DFT results

At the PET-OMat-S (machine-learned potential) level, L12 CrPd$_{3}$ (remark: not the ground state) shows an average volume per atom of 14.8 Å^3/atom. According to GGA-PBEsol, InSe [Pnnm, no. 58] (remark: doubtful: it relaxed to a cell whose proportions differ from the given one's by over 8%) has an average volume per atom of 25.5 Å^3/atom. When Zr2Si (I4/mcm) is measured, the volume is 19.39 Å³/atom (diffraction). At the AM05 level, Zr2Si [I4/mcm] shows an average volume per atom of 18.9 Å^3/atom. According to r2SCAN-L, W$_{3}$Ir [Pm$\bar{3}$n, no. 223] has an average volume per atom of 15.8 Å^3/atom. At the rVV10 level, AuHS [Aem2] shows an average volume per atom of 18.6 Å^3/atom. According to BLYP, Rb$_{2}$HfCl$_{6}$ [R$\bar{3}$, no. 148] has an average volume per atom of 33.6 Å^3/atom. According to MACE-MPA-0 (machine-learned potential), Zr$_{2}$TaC$_{2}$N [I4/mmm, no. 139] has an average volume per atom of 12.2 Å^3/atom. At the r2SCAN meta-GGA level, LiCuGa$_{2}$Se$_{2}$S$_{2}$ [C2, no. 5] ((010) in-plane biaxial strain of -1.2%) shows an average volume per atom of 20.5 Å^3/atom. In experiments on unstrained FeSi2 (P4/mmm), the volume is 12.47 Å³/atom (diffraction). At the rVV10 level, linzhiite (FeSi$_{2}$) (+2% [001] uniaxial strain) shows an average volume per atom of 12.8 Å^3/atom. According to EAM (force field), TiCoCuAl [Pmm2] (remark: doubtful: it relaxed to a cell whose proportions differ from the given one's by over 8%) has an average volume per atom of 14.3 Å^3/atom. In experiments on BiSCl (Pnma), the volume is 25.79 Å³/atom (diffraction). According to HSE06+D3, BiSCl [P2$_{1}$/m, no. 11] has an average volume per atom of 29.1 Å^3/atom. At the r2SCAN meta-GGA level, TiAuIn2 [P4/mmm] (-1.2% uniaxial strain along [001]) shows an average volume per atom of 19.1 Å^3/atom. According to vdW-DF-C09, Al2NP [R3m] (-3.6% biaxial strain in the (0001) plane) has an average volume per atom of 14.5 Å^3/atom. According to GGA-PBEsol, Y$_{2}$SiC$_{2}$N$_{6}$ [C2/m, no. 12] has an average volume per atom of 13.0 Å^3/atom. According to r2SCAN meta-GGA, CdPbSb$_{2}$ [I$\bar{4}$2d, no. 122] has an average volume per atom of 36.6 Å^3/atom. At the HSE06 hybrid DFT level, Mg$_{3}$Au$_{2}$Cu [Cmmm, no. 65] shows an average volume per atom of 17.1 Å^3/atom.